Computed values

[r2SCAN] GdTaB4 [P6/mmm], (11-24) surface: surface energy = 2.51 J/m2
[r2SCAN+D4] La2Au [Pnma]: bulk modulus = 46 GPa
[r2SCAN+U] LiFeMoO4Cl [P2_1/m]: density = 3.47 g/cm³, energy above competing phases = 0 meV/atom
[Boltzmann equation in the hybrid HSE06, with Hg's mass set to 65.4] MgHgZn2S4 [I-42m], temperature: 300, mass of: Hg, mass: 65.4: mean lattice thermal conductivity at 300 K by the Boltzmann equation in HSE06, with one element's mass changed = 7.51 W/(m K), lattice thermal conductivity in its best direction at 300 K by the Boltzmann equation in HSE06, with one element's mass changed = 7.88 W/(m K), lattice thermal conductivity in its worst direction at 300 K by the Boltzmann equation in HSE06, with one element's mass changed = 6.77 W/(m K), ratio of the best direction's lattice thermal conductivity to the worst's at 300 K by the Boltzmann equation in HSE06, with one element's mass changed = 1.16, mean lattice thermal conductivity with one isotope of each element at 300 K by the Boltzmann equation in HSE06, with one element's mass changed = 7.62 W/(m K), mean width of the phonons, as a share of their frequency, at 300 K by the Boltzmann equation in HSE06, with one element's mass changed = 2.10 %
[Boltzmann equation in r2SCAN] gamma-tungstia: share of the lattice thermal conductivity that is tunnelling between modes at 300 K by the Boltzmann equation in r2SCAN = 11.24 %, ratio of the best direction's lattice thermal conductivity to the worst's at 300 K by the Boltzmann equation in r2SCAN = 1.89, lattice thermal conductivity in r2SCAN at 300 K in the worst direction = 5.30 W/(m K), mean width of the phonons, as a share of their frequency, at 300 K by the Boltzmann equation in r2SCAN = 1.84 %, mean lattice thermal conductivity at 300 K by the Boltzmann equation in r2SCAN = 7.07 W/(m K)
[HSE06, on the structure from r2SCAN+rVV10, of the electrons alone, at long wavelengths] HgCdPCl [Pna2_1]: birefringence in HSE06 = 0.129, refractive index in HSE06 = 2.183
[r2SCAN+rVV10] TiW2O8 [C2/c]: volume = 11.7 Å³/atom
[r2SCAN] BaLa2Ru [R-3m]: volume = 39.8 Å³/atom
[r2SCAN+U] Ra2Mn(OH)6 [P2_1/c]: largest atomic moment = 4.23 μB, magnetisation = 0.00 T, lead of parallel spins over the best other order = -2 meV per magnetic atom
[r2SCAN] Ti3VC3N [R3m], spin-orbit: if heavy: resistivity at 300 K of a square wire 8 nm wide in r2SCAN, with any correction for spin-orbit coupling = 49.6 μΩ cm
[AMSET without the carriers' screening of phonons (r2SCAN's bands fitted to HSE06's, with spin-orbit coupling)] GeSi7O16 [Immm]: mobility of electrons at 900 K by AMSET = 9 cm²/(V s), peak power factor with electrons at 900 K by AMSET = 1.8 μW/(cm K²), Seebeck coefficient with 10¹⁹ electrons per cm³ at 900 K by AMSET = -307 μV/K, peak figure of merit with electrons at 900 K for an assumed lattice = 0.15, mobility of electrons at 900 K by AMSET along the second-best axis = 10 cm²/(V s), rate at which polar phonons scatter electrons in the pure crystal at 900 K = 313.9 per ps
[linear response in r2SCAN] ScRhSi2 [Pnma]: electron-phonon coupling λ = 0.22
[r2SCAN] K2BaBi3O9 [P-3m1]: net moment = 0.00 μB/atom
[r2SCAN+rVV10] silver thioaluminate [P3m1]: net moment = 0.00 μB/atom
[HSE06] Ba2ZnO3 [C2/c]: lattice thermal conductivity in its best direction at 300 K by the Boltzmann equation in HSE06 = 1.80 W/(m K)
[r2SCAN, with independent particles] orthorhombic perovskite monostrontium ruthenate: film's extinction coefficient k at 248 nm = 0.75, film's refractive index n at 248 nm = 2.04
[r2SCAN] HgGeTeO6 [P312]: energy of formation = -1.17 eV/atom
[r2SCAN, from the elastic constants] ZrOS [P213]: longitudinal sound speed of a polycrystal = 6.69 km/s, shear sound speed of a polycrystal = 3.44 km/s, Debye temperature from the elastic constants = 459 K
[ensemble Monte Carlo (on r2SCAN's valleys corrected by HSE06, with an input set by hand)] Mg2CdSe3 [Cc], bands: hse06, direction: fastest, kelvin: 300, field: 100, length: 50, screening: 0.087 (remark: with an input chosen by hand): mean velocity of electrons over their first 50 nm at 100 kV/cm = 1.98 10⁷ cm/s, electron mobility along the field by Monte Carlo = 340 cm²/(V s)
[r2SCAN] Fe3ZnC [R-3m]: bulk modulus = 161 GPa
[r2SCAN] TiV3 [Cmmm]: density = 5.75 g/cm³, energy above competing phases = 70 meV/atom, cohesive energy = 4.62 eV/atom, states at Fermi level = 1.28 per eV per atom
[a calculation of effective masses (r2SCAN on HSE06's structure, without spin-orbit coupling)] SnWO4 [Pnna]: density-of-states mass of the electrons = 5.02 mₑ, density-of-states mass of the holes = 7.31 mₑ, mean hole mass = 3.14 mₑ, electrons' least distance to the next band, among the states near their edge = 0.00 eV, electron mass in the lightest direction = 1.03 mₑ, electron mass in the heaviest direction = 17.14 mₑ
[the Boltzmann equation for a metal (r2SCAN, scaled by Ziman's formula, with PBEsol's spin-orbit correction)] Sc3Te2Se2 [C2/m]: phonon-limited resistivity at 77 K by Ziman's formula in r2SCAN, with any correction for spin-orbit coupling = 8.01 μΩ cm
[r2SCAN with independent particles and HSE06's gap, at 589 nm] LuAM [P2_1/c], gap: HSE06, wavelength: 589, thickness: 500: refractive index at 589 nm, if that lies below the direct gap = 1.86, birefringence at 589 nm, if that lies below the direct gap = 0.022
[r2SCAN] CaCu5-type ThNi5: volume = 13.7 Å³/atom; vs experimental value: volume = 13.96 Å³/atom (diffraction)
[r2SCAN] Zr2Zn [I4/mmm], (103) facet: surface energy = 1.67 J/m2
[r2SCANh, of the electrons alone, at long wavelengths] MgBeTe2 [I-42d]: birefringence = 0.013, refractive index = 2.399
[r2SCAN] Sm2SiO4Se [Pbcm]: volume = 14.8 Å³/atom
[r2SCAN] Mn3Al2B2 [P2/m]: volume = 10.8 Å³/atom
[r2SCAN] Ca2LaAgF8 [I4/mmm]: energy of formation = -3.79 eV/atom
[r2SCAN, with independent particles] TbPdAs [Pnma], gap: HSE06, wavelength: 193, period: 100, width: 30, height: 150: film's refractive index n at 193 nm = 2.09, film's extinction coefficient k at 193 nm = 1.93
[r2SCAN, from the Fermi surface] LaTa2O6 [C2/m]: mean plasma frequency = 2.38 eV